Q: What does HSE06 hybrid DFT give for Cs2MoCl4 [P4/mmm]?
A: The calculated least direct gap is 3.40 eV, the density is 3.10 g/cm³ and the energy above competing phases is 58 meV/atom.

Task: estimate the r2SCAN meta-GGA result for ZnS2O7 [C2].
Answer: formation energy -1.4 eV per atom

Task: estimate the r²SCAN+rVV10 result for PbAg2Te2 [P-3m1].
Answer: formation energy -0.2 eV per atom

Task: estimate the r²SCAN+rVV10 result for GaAlTe3 [Pcca].
Answer: calculated band gap 1.5 eV

Task: estimate the HSE06 hybrid DFT result for YAcO2Cl2 [Pmma].
Answer: calculated band gap 6.2 eV

Task: estimate the DFT (PBE) result for Heusler Rh2MnSn [Fm-3m].
Answer: density 10.12 g/cm³, energy above competing phases 11 meV/atom, cohesive energy 5.03 eV/atom and states at Fermi level 0.49 per eV per atom

Task: estimate the r2SCAN meta-GGA result for CaSrSe2 [R-3m].
Answer: calculated band gap 2.6 eV

Task: estimate the HSE06 hybrid DFT result for GaI3 [Cmcm].
Answer: calculated least direct gap 3.40 eV

Task: estimate the r2SCAN meta-GGA result for PaNaO3 [Im-3].
Answer: formation energy -3.3 eV per atom

Task: estimate the r2SCAN meta-GGA result for Mn5As2Se2 [P-4m2].
Answer: density 4.78 g/cm³ and cohesive energy 3.62 eV/atom

Task: estimate the r2SCAN meta-GGA result for LiBO2 [Cc].
Answer: volume 7 Å³ per atom
In the lab, LiBO2 (P21/c) shows a volume of 9.26 Å³/atom (diffraction).

Task: estimate the r²SCAN+U result for Fe3CaO6 [C2/m].
Answer: density 3.96 g/cm³ and energy above competing phases 93 meV/atom

Q: What does PBEsol+DMFT at 1200 K give for MnV2O4 [I41/a] (double counting: following, kelvin: 1200)?
A: The magnetic ions' share of the states at the poorer edge of the gap by DMFT, taken as 0 if there is no gap or a wide band sets it is 88 %.

Task: estimate the HSEsol result for rock-salt CaTe [Fm-3m].
Answer: volume 32 Å³ per atom
In the lab, it shows a volume of 31.93 Å³/atom (diffraction).

Q: What does HSE06 hybrid DFT give for BaCaZr2O6 [R3]?
A: The calculated least direct gap is 5.52 eV.

Q: What does DFT (PBE) give for CrKF4 [Cmc21]?
A: The calculated least direct gap is 1.71 eV.